{"compound": "cubic Fe3Ni", "space_group": "Fm-3m", "system": "at 12 GPa", "method": "DFT (PBEsol)", "volume [Å³ per atom]": 10.5}
{"compound": "Ni4PbMn3O12", "space_group": "Im-3", "method": "r2SCAN meta-GGA", "magnetic moment [μB per atom]": 0.75}
{"compound": "Ti", "space_group": "Im-3m", "method": "r2SCAN+D3(BJ)", "remark": "doubtful: the cell is unstable against strain in DFT", "elastic constant C11 [GPa]": 90.96, "elastic constant C12 [GPa]": 127.0, "elastic constant C44 [GPa]": 43.03}
{"compound": "monoclinic N2P2Si3", "space_group": "P2_1/m", "system": "on the lattice of Ge3N2P2", "method": "DFT (PBEsol)", "calculated band gap [eV]": 0.00}
{"compound": "trigonal GeSn2Te3", "space_group": "P-3m1", "system": "-1% biaxial strain in the (11-20) plane", "method": "DFT (PBEsol)", "lattice constant a [Å]": 4.300, "lattice constant c [Å]": 10.74, "density [g/cm³]": 6.635, "mean distance to the nearest neighbour [Å]": 3.027, "shortest distance from Ge to its first shell of neighbours [Å]": 2.954, "longest distance from Ge to its first shell of neighbours [Å]": 2.980}
{"compound": "Br2Cd", "system": "nanosheet, -0.75% biaxial strain in its plane", "method": "r2SCAN meta-GGA", "lowest optical phonon at the zone centre (negative if imaginary) [cm⁻¹]": 75.51}
{"compound": "β-GaHO2", "space_group": "Pmn2_1", "method": "GW (G₀W₀@PBEsol)", "calculated band gap [eV]": 5.50, "lab value": "GaHO2 (Pnma): band gap = 5.27 eV (film)"}
{"compound": "rhombohedral GeSe2Sn", "space_group": "R-3m", "method": "DFT (PBE)", "lattice constant a [Å]": 4.134, "lattice constant c [Å]": 20.34, "density [g/cm³]": 5.781, "mean distance to the nearest neighbour [Å]": 2.894, "shortest distance from Sn to its first shell of neighbours [Å]": 2.999, "longest distance from Sn to its first shell of neighbours [Å]": 2.999}
{"compound": "cubic F3In", "space_group": "Pm-3m", "system": "on the lattice of ScF3", "method": "DFT (PBE)", "remark": "doubtful", "hole mass (harmonic mean over directions) [m_e]": 0.865}
{"compound": "rhombohedral AlGaO3", "space_group": "R3", "system": "+2.25% biaxial strain in the (0001) plane, other dimensions held", "method": "HSE06@PBE", "calculated smallest direct gap [eV]": 4.785, "lab value": "AlGaO3 (alloy, R-3c): band gap = 6.45 eV (film, XPS energy-loss onset)"}
{"compound": "orthorhombic MoS8TaW2", "space_group": "Pmm2", "system": "-2% uniaxial strain along [100]", "method": "DFT-LDA", "volume [Å³ per atom]": 16.8}
{"compound": "orthorhombic Ag2CrO4", "space_group": "Cmcm", "method": "r2SCAN meta-GGA", "lowest optical phonon at the zone centre (negative if imaginary) [cm⁻¹]": 32.27}